DFT results

Formula	Symmetry	System	Method	Remark	Mean atomic volume [A^3/atom]	experiment
HfMoN3Ti	P3m1, #156	-	WC	-	10.3	-
CoRh	R-3m, #166	-	DFT-PBEsol	-	12.1	-
pyrite FeS2	Pa-3, #205	-	vdW-DF	-	14.2	volume = 13.25 Å³/atom (295 K, diffraction)
AlCu	R-3m, #166	-	revPBE	-	14.0	AlCu (C2/m): volume = 14.03 Å³/atom (diffraction)
Cl10Sc7	C2/m, #12	-	DFT-PBEsol	-	23.6	volume = 23.71 Å³/atom (diffraction)
ordered AlAs0.5Sb0.5	P3m1, #156	-	DFT-PBEsol	-	26.2	-
AlGa3N3P	P3m1, #156	-	DFT (LDA)	-	12.7	-
AuBr3Na	C2/m, #12	-	PW91	-	32.0	-
HfZrO4	P-4m2	-	SevenNet-l3i5+D3(BJ) (machine-learned potential)	-	11.3	-
B1 InN	-	+1.5% uniaxial strain parallel to [001]	SCAN	-	12.6	unstrained InN (P63mc): volume = 15.39 Å³/atom (diffraction)
CdSe2Te2Zn3	Pm, #6	at a pressure of 1 GPa	r2SCAN+D4	-	26.2	-
ReS4W	P-3m1, #164	-	PBE+D3(BJ)	-	17.1	-
2H-AlN	-	+0.75% equibiaxial strain in (0001)	DFT-PBE	-	10.7	unstrained AlN (P63mc): volume = 10.43 Å³/atom (diffraction)
AlB2P3	P3m1, #156	+1% uniaxial strain parallel to [0001]	PET-OMAD-S (machine-learned potential)	-	14.3	-
zinc-blende BeO	-	-1.6% equibiaxial strain in (111)	DFT-PBE	-	6.8	unstrained BeO (P63mc): volume = 6.90 Å³/atom (diffraction)
HfS4Sn	Cmmm, #65	-2.4% equibiaxial strain in (001)	DFT (r2SCAN)	-	22.2	-
AlGa2InP4	R3m, #160	-	GFN1-xTB (tight binding)	-	22.9	-
Al6GaInN8	Pm, #6	-	DFT-PBEsol	-	11.1	-
ordered In0.5Ga0.5Se	P3m1, #156	-3% uniaxial strain parallel to [11-20]	PET-MAD-S 1.6+D3(BJ) (machine-learned potential)	-	26.2	-
Pd3P	Pnma	-	DFT (r2SCAN)	-	14.7	volume = 14.35 Å³/atom (diffraction)
wurtzite TeZn	P63mc, #186	-	DFT (r2SCAN)	-	28.6	volume = 27.59 Å³/atom (diffraction)
As2Hf2S	P-3m1, #164	-	PET-OMat-S+D3(BJ) (machine-learned potential)	-	20.8	-
pyrite-type MgTe2	-	-1.5% equibiaxial strain in (111)	DFT-PBEsol	-	28.0	unstrained MgTe2 (Pa-3): volume = 28.89 Å³/atom (diffraction)
P2Pd3S8	P-3m1, #164	-	PET-MAD-S 1.6+D3(BJ) (machine-learned potential)	-	22.8	volume = 22.54 Å³/atom (diffraction)
Al2CHf4N	P-3m1, #164	-	DFT-PBEsol	doubtful	15.8	-
AlBe	P-6m2, #187	-	DFT (LDA)	-	12.3	-
MgCu2-type Be2Ti	-	at a pressure of 9 GPa	DFT-PBEsol	-	10.2	-
CaF2-type Al2Pt	-	-	MS2	-	17.1	volume = 17.20 Å³/atom (diffraction)
antifluorite Be2C	-	-2.25% uniaxial strain parallel to [111]	PET-OMAD-S (machine-learned potential)	-	6.6	unstrained Be2C (Fm-3m): volume = 6.77 Å³/atom (diffraction)
GeHf3O8	Amm2, #38	-	DFT-PBE	-	11.2	-
MoP	P-6m2	-1.2% biaxial strain in the (0001) plane	DFT-PBEsol	-	13.9	unstrained MoP (P-6m2): volume = 14.35 Å³/atom (diffraction)
Fe6Ge6Zr	P6/mmm, #191	-1.2% equibiaxial strain in (11-20)	DFT (r2SCAN)	-	13.7	unstrained Fe6Ge6Zr (P6/mmm): volume = 13.59 Å³/atom (diffraction)